At the SevenNet-l3i5 (machine-learned potential) level, Cu4InGa3O8 (space group P-3m1) (+2% biaxial strain in the (10-10) plane) shows an atomic volume of 12 A^3/atom. According to PBE, cubic diamond (C) (biaxial ε∥ = +0.5%, (001) plane) has an atomic volume of 6 A^3/atom. Measurements on unstrained C (Fd-3m) find a volume of 5.67 Å³/atom (323 K, diffraction). According to rev-vdW-DF2, ZnFeSe2 (space group P-4m2) (uniaxial [001] strain of -1%) has an atomic volume of 21 A^3/atom. According to PET-OMAD-S (machine-learned potential), FeTeS (space group P2_1/c) (uniaxial [010] strain of +2%) has an atomic volume of 17 A^3/atom. At the MACE-MPA-0 (machine-learned potential) level, Hf3Zr2CN4 (space group Immm) (+2.4% biaxial strain in the (001) plane) shows an atomic volume of 12 A^3/atom. According to PBE, CdHgSe2 (space group R3m) has an atomic volume of 30 A^3/atom. According to PET-OMAD-S+D3(BJ) (machine-learned potential), MoSSe (space group Cm) (under 2 GPa pressure) has an atomic volume of 17 A^3/atom. At the PBEsol level, HfTa2TiSi4 (space group Pmmm) (under 10 GPa pressure) shows an atomic volume of 15 A^3/atom. According to PET-OMAD-S (machine-learned potential), Sn2Ge2Se3Te (space group P4/mmm) (at 1 GPa) has an atomic volume of 25 A^3/atom. At the r2SCAN level, zinc-blende GaSb shows an atomic volume of 29 A^3/atom. According to AM05, Hf5ZrN6 (space group P-6m2) (under 16 GPa pressure) has an atomic volume of 11 A^3/atom. At the LDA level, W2O5 (space group Cmmm) shows an atomic volume of 12 A^3/atom. According to GFN1-xTB (tight binding), Ge5Si3 (space group P3m1) has an atomic volume of 23 A^3/atom. According to MACE-MPA-0 (machine-learned potential), EuSnO2S (space group P4/mmm) has an atomic volume of 17 A^3/atom. At the PBE+D3(BJ) level, GaIn2PAs2 (space group I-4m2) shows an atomic volume of 26 A^3/atom. At the PET-MAD-S 1.6 (machine-learned potential) level, ZnTe (space group F-43m) (biaxial ε∥ = -0.5%, (001) plane) shows an atomic volume of 28 A^3/atom. Experimentally, unstrained ZnTe (F-43m) has a volume of 28.08 Å³/atom (diffraction).